## InGaNSb (Pmc21), under uniaxial strain of +2% in the [001] direction
r²SCAN+SOC results
atomic volume: 21.4 Å³ per atom

## Te (Pm-3m), under uniaxial strain of -1% in the [110] direction
PET-OMat-S (machine-learned potential) results
atomic volume: 32.8 Å³ per atom
expt.: unstrained Te (P3121): volume = 33.94 Å³/atom (diffraction)

## ZrSi2-type HfGe2
SevenNet-0 (machine-learned potential) results
atomic volume: 18.2 Å³ per atom
expt.: volume = 18.03 Å³/atom (diffraction)

## 4H-SiC, -1.2% equibiaxial strain in (0001)
GFN1-xTB (tight binding) results
atomic volume: 11.1 Å³ per atom
expt.: unstrained SiC (R3m): volume = 10.33 Å³/atom (diffraction)

## rock-salt ScBi (Fm-3m)
LDA results
atomic volume: 25.3 Å³ per atom

## ZrGeO4 (Cmmm), at 3 gigapascals
rigid-ion Morse (force field) results
atomic volume: 10.9 Å³ per atom
expt.: ZrGeO4 (I41/a) at ambient pressure: volume = 10.41 Å³/atom (diffraction)

## ordered Cd0.25Zn0.75S0.75Se0.25 (R3m), under uniaxial strain of -1% in the [0001] direction
GGA-PBEsol results
atomic volume: 21.2 Å³ per atom

## ordered Hf0.75Zr0.25O2 (I-42m)
GGA-PBEsol results
atomic volume: 10.9 Å³ per atom